Crystal	Space group	System	experiment	Method	Mean atomic volume [A^3/atom]
HfGe3O8	Cmmm	biaxial ε_∥ = -3.6%, (001) plane	-	PET-MAD-S 1.6 (machine-learned potential)	9.6
GeSi3C4	P3m1	-1.5% uniaxial strain along [0001]	-	GFN1-xTB (tight binding)	11.4
ZrS2	I41/amd	-	-	PBE+D3(BJ)	22.8
tetragonal perovskite TiPbO3	-	biaxial ε_∥ = -1%, (110) plane	unstrained TiPbO3 (P4mm): volume 12.67 Å³/atom (158 K, diffraction)	PBE	13.8
Si	Ia-3	-	volume 18.26 Å³/atom (diffraction)	PBEsol	18.0
AuInCr4S8	F-43m	spins alternating (001) planes	-	PBEsol	18.2
CuAu-I-type Ga2AsSb	-	-	-	PET-OMat-S (machine-learned potential)	26.9
hexagonal CdTe	-	-	CdTe (F-43m): volume 34.01 Å³/atom (diffraction)	PBEsol	34.4
rhombohedral Al4C3	-	under uniaxial strain of -1.2% in the [1-100] direction	unstrained Al4C3 (R-3m): volume 11.42 Å³/atom (diffraction)	PBE	11.6
Zn3CdO4	Amm2	-	-	PBE+D4	13.8
InS	I4/mcm	-	InS (Pnnm): volume 23.29 Å³/atom (diffraction)	PET-MAD-S 1.6 (machine-learned potential)	25.5
hexagonal BN	-	-	volume 9.04 Å³/atom (diffraction)	LDA	8.5